DFT results

| Crystal | Symmetry | Case | Method | Remark | Result | experimental value |
|---|---|---|---|---|---|---|
| Pd4ZnAg2 | Immm | cell parameters taken from Pd4Ag2Hg | HSE06 hybrid DFT | - | DOS near E_F (about ±0.2 eV) 0.259 states/eV per atom | - |
| La2Ir3CuGa4 | P-4m2 | -2% (110) biaxial strain | optB88-vdW | - | DOS near E_F (about ±0.2 eV) 0.722 states/eV per atom | - |
| PbZnSe2 | P4/mmm | - | MS-B86bl | - | DOS near E_F (about ±0.2 eV) 0.207 states/eV per atom; avg. Fermi velocity v_F 7.138 10⁵ m/s | - |
| alpha-ThSi2-type LaSi2 | - | - | HSE06 hybrid DFT | - | DOS near E_F (about ±0.2 eV) 0.443 states/eV per atom | - |
| HfMgTi2As2 | I4mm | - | DFT-LDA | doubtful: the average over energy may be far from the value at the Fermi level itself, and can even change the other way | DOS near E_F (about ±0.2 eV) 0.972 states/eV per atom | - |
| NbWMoS6 | P3m1 | - | MS-B86bl | - | DOS near E_F (about ±0.2 eV) 0.285 states/eV per atom | - |
| Zr2Nb2Ge3 | C2/m | +2.25% (001) biaxial strain | r2SCAN meta-GGA | - | DOS near E_F (about ±0.2 eV) 0.416 states/eV per atom; strain energy 13.11 meV per atom; avg. in-plane stress (+ = tension) 4.861 GPa | - |
| anti-ThCr2Si2-type Gd2BiO2 | - | +3% [100]/[001] shear strain | HSE06 hybrid DFT | - | DOS near E_F (about ±0.2 eV) 0.104 states/eV per atom; near-E_F spin polarization -1.59 %; largest local magnetic moment (spin contribution) 6.925 Bohr magnetons | - |
| Ge2Ga2Te5 | P-3m1 | +0.5% (0001) biaxial strain | DFT-LDA | - | DOS near E_F (about ±0.2 eV) 0.351 states/eV per atom | - |
| Ti2CSn | P63/mmc | on the lattice of Ti2CGe | r2SCAN+SOC | - | DOS near E_F (about ±0.2 eV) 0.374 states/eV per atom | - |
| BaPdSn3 | I4mm | - | GGA-PBEsol | - | DOS near E_F (about ±0.2 eV) 0.348 states/eV per atom | - |
| UCu2P2 | P-3m1 | +2.25% biaxial strain in the (10-10) plane | GGA-PBEsol | doubtful | DOS near E_F (about ±0.2 eV) 0.874 states/eV per atom; largest local magnetic moment (spin contribution) 1.741 Bohr magnetons; strain energy 12.12 meV per atom | unstrained UCu2P2 (P-3m1): ordered moment = 2 μB (for U) |
| ZrPt6Ag | P4/mmm | +2.4% (001) biaxial strain | WC | - | DOS near E_F (about ±0.2 eV) 0.943 states/eV per atom | - |
| Mn2RuZnC | P4/mmm | - | vdW-DF-cx | not the ground state | DOS near E_F (about ±0.2 eV) 0.850 states/eV per atom; near-E_F spin polarization -31.12 %; largest local magnetic moment (spin contribution) 1.963 Bohr magnetons | - |
| V2CoNiSi2 | P-4m2 | under biaxial strain of +1% in the (001) plane, other dimensions fixed | mBEEF | - | DOS near E_F (about ±0.2 eV) 0.493 states/eV per atom; largest local magnetic moment (spin contribution) 0.673 Bohr magnetons | - |
| YRh2B2C | I4/mmm | at 20 GPa | r2SCAN+SOC | - | DOS near E_F (about ±0.2 eV) 0.301 states/eV per atom | - |
| CeZnCd | P63/mmc | - | HSE06 hybrid DFT | - | DOS near E_F (about ±0.2 eV) 0.481 states/eV per atom; near-E_F spin polarization 38.58 %; largest local magnetic moment (spin contribution) 1.144 Bohr magnetons | - |
| Cu2Al3 | P-3m1 | -1.6% (10-10) biaxial strain | HSE06 hybrid DFT | - | DOS near E_F (about ±0.2 eV) 0.183 states/eV per atom | - |
| Au4B | R-3m | under biaxial strain of -2.4% in the (0001) plane, other dimensions fixed | GGA-PBEsol | - | DOS near E_F (about ±0.2 eV) 0.338 states/eV per atom; strain energy 20.11 meV per atom; avg. in-plane stress (+ = tension) -8.900 GPa | - |
| Ti2Mo2Ru | I4/mmm | +2.4% uniaxial strain along [100], other dimensions held | mBEEF | - | DOS near E_F (about ±0.2 eV) 0.477 states/eV per atom; strain energy 8.996 meV per atom; stress along the uniaxial loading direction (positive for tension) 9.630 GPa | - |
| SnC | P3m1 | - | WC | - | DOS near E_F (about ±0.2 eV) 0.218 states/eV per atom | - |
| FeCo2Pd | P4/mmm | - | r2SCAN-L | - | DOS near E_F (about ±0.2 eV) 0.803 states/eV per atom; avg. Fermi velocity v_F 3.835 10⁵ m/s; near-E_F spin polarization -66.02 %; largest local magnetic moment (spin contribution) 2.849 Bohr magnetons | - |
| TiCoNi | I4mm | under an applied pressure of 7.5 GPa | r2SCAN meta-GGA | - | DOS near E_F (about ±0.2 eV) 0.700 states/eV per atom; avg. Fermi velocity v_F 2.134 10⁵ m/s; near-E_F spin polarization -5.45 %; largest local magnetic moment (spin contribution) 1.429 Bohr magnetons | - |
| CV2 | P-3m1 | - | r2SCAN meta-GGA | doubtful: the average over energy may be far from the value at the Fermi level itself, and can even change the other way | DOS near E_F (about ±0.2 eV) 0.418 states/eV per atom | - |
| Hg2ZnTe3 | I4/mmm | - | GGA-PBEsol | - | DOS near E_F (about ±0.2 eV) 0.482 states/eV per atom; Voigt–Reuss–Hill shear modulus 23.17 GPa; Young's modulus (Voigt–Reuss–Hill average) 61.58 GPa; single-crystal elastic constant C11 93.13 GPa; single-crystal elastic constant C12 54.96 GPa; single-crystal elastic constant C13 35.37 GPa | - |
| Y2AlCo3 | R-3m | cell parameters taken from Y2FeCo3 | DFT-LDA | - | DOS near E_F (about ±0.2 eV) 1.032 states/eV per atom | - |
| L12 TiRh3 | - | +3.6% (110) biaxial strain | DFT-LDA | doubtful: the k-mesh, or the interpolation on it, may be too coarse | DOS near E_F (about ±0.2 eV) 1.063 states/eV per atom | - |
| Fe4Co4PtNi | Amm2 | under an applied pressure of 15 GPa | WC | - | DOS near E_F (about ±0.2 eV) 1.316 states/eV per atom; near-E_F spin polarization 3.15 %; largest local magnetic moment (spin contribution) 2.425 Bohr magnetons | - |
| CoPtNiSi3 | Pmm2 | - | optB88-vdW | - | DOS near E_F (about ±0.2 eV) 0.543 states/eV per atom | - |
| HfTiGe | P-62m | uniaxial [11-20] strain of +2% | GGA-PBEsol | - | DOS near E_F (about ±0.2 eV) 0.482 states/eV per atom; strain energy 4.167 meV per atom; stress along the uniaxial loading direction (positive for tension) 3.961 GPa | - |
| MoCu5 | P-62m | - | MS-B86bl | - | DOS near E_F (about ±0.2 eV) 0.503 states/eV per atom | - |
| VMo3 | Fm-3m | - | TPSS | - | DOS near E_F (about ±0.2 eV) 0.539 states/eV per atom; avg. Fermi velocity v_F 6.424 10⁵ m/s | - |